- Mo$_{2}$NbRu$_{2}$Cu (P4mm, No. 99): PET-OMat-S (machine-learned potential) (remark: without LO-TO splitting) highest Γ-point phonon frequency 219 cm⁻¹
- V$_{2}$O$_{5}$ (Cc, No. 9): DFT-PBEsol atomic volume 17.7 Å³ per atom [measured: V2O5 (Pmmn): volume 12.65 Å³/atom (diffraction)]
- LiAgGeO3 (P212121): hybrid DFT (HSE06) (remark: doubtful: the cell and its end members may not have kept one structure) ΔE$_{mix}$ vs. P212121 Ag$_{2}$GeO$_{3}$ and P212121 Li$_{2}$GeO$_{3}$ -13.78 meV per atom
- Zr$_{4}$N (Pm$\bar{3}$m, No. 221): r2SCAN+SOC density of states N(E) averaged over approximately E$_{F}$ ± 0.2 eV 0.842 states/eV per atom
- TaNb$_{3}$C$_{4}$ (Pm$\bar{3}$m, No. 221): DFT (LDA) density of states N(E) averaged over approximately E$_{F}$ ± 0.2 eV 0.363 states/eV per atom
- PdNiO$_{2}$ (R$\bar{3}$m, No. 166), +0.5% equibiaxial strain in (0001): MACE-MPA-0 (machine-learned potential) atomic volume 11.5 Å³ per atom
- SiSe2 (I-42d), +3.6% biaxial strain in the (001) plane: DFT-PBEsol (remark: without LO-TO splitting) highest Γ-point phonon frequency 443 cm⁻¹ [measured: unstrained SiSe2 (bulk chain structure of edge-sharing tetrahedra, Ibam): highest zone-centre phonon 515 cm⁻¹ (Raman)]
- NbCo2Zn (Fm-3m), +2.4% biaxial strain in the (001) plane, other dimensions held: DFT-PBEsol magnetic moment 0.25 μ_B/atom
- AgCuIn$_{2}$Se$_{2}$S$_{2}$ (P1, No. 1): M05-2X calculated VBM–CBM gap 3.57 eV
- Li$_{2}$CrOF$_{5}$ (Cm, No. 8): vdW-DF2 maximum local spin moment 1.043 μB
- Ti2ZnAl (I4/mmm): MACE-MPA-0 (machine-learned potential) formation energy from the elements -0.32 eV/atom
- Zr$_{2}$Si (I4/mcm, No. 140), in the Zr$_{2}$Ge lattice: HISS (remark: without LO-TO splitting) highest Γ-point phonon frequency 336 cm⁻¹
- BeTe (F$\bar{4}$3m, No. 216): MS1 formation energy from the elements -0.47 eV/atom
- Al$_{4}$Sb$_{3}$As (R$\bar{3}$m, No. 166), under 4.5 GPa: DFT (r2SCAN) lattice constant a 3.830 Å, unit cell dimension c 39.50 Å, mass density 5.442 g/cc, average nearest-neighbor distance 2.720 Å, shortest Al–neighbor distance in the first coordination shell 2.623 Å, longest center-to-vertex distance in the Al coordination polyhedron 2.838 Å
- In$_{4}$S$_{4}$TeSe (C2/m, No. 12): DFT-PBEsol wavenumber of the lowest-lying optical phonon at the Brillouin zone centre (negative if imaginary) -63.02 cm⁻¹
- LiAuH$_{2}$ (R$\bar{3}$m, No. 166), uniaxial strain ε = -3% along [11$\bar{2}$0]: DFT (LDA) atomic volume 9.6 Å³ per atom
- Ga$_{2}$Al$_{3}$As$_{5}$ (Imm2, No. 44): DFT-PBEsol atomic volume 22.8 Å³ per atom
- InGa4N2As3 (R3m), at 3 GPa: PET-OMAD-S (machine-learned potential) (remark: without LO-TO splitting) highest Γ-point phonon frequency 606 cm⁻¹
- Rb$_{2}$P$_{5}$N (Fmmm, No. 69): r2SCAN+D3(BJ) direction-averaged hole mass m$_{h}$ (harmonic mean) 0.444 m_e, maximum zone-centre phonon frequency ω$_{max}$ of the modelled cell 1307 cm⁻¹
- B$_{3}$N$_{2}$P (I$\bar{4}$m2, No. 119), under 10 GPa: DFT-PBEsol (remark: without LO-TO splitting) highest Γ-point phonon frequency 1068 cm⁻¹
- Sr$_{2}$ZnSbAs (Cmc2$_{1}$, No. 36): DFT (r2SCAN) formation energy from the elements -1.09 eV/atom
- KCoO$_{2}$ (P4/nmm, No. 129), -1% equibiaxial strain in (001): hybrid DFT (HSE06) (remark: not the ground state) wavenumber of the lowest-lying optical phonon at the Brillouin zone centre (negative if imaginary) 105.2 cm⁻¹
- Ti$_{3}$Pb (P6$_{3}$/mmc, No. 194): GAM formation energy from the elements 0.03 eV/atom
- Mg$_{2}$BiAsO$_{6}$ (Cmcm, No. 63): DFT (r2SCAN) mass density 5.440 g/cc, average nearest-neighbor distance 1.861 Å, lattice constant a 7.894 Å, b lattice parameter 12.28 Å, unit cell dimension c 5.399 Å, mean bond length at the As site for 4-fold coordination 1.681 Å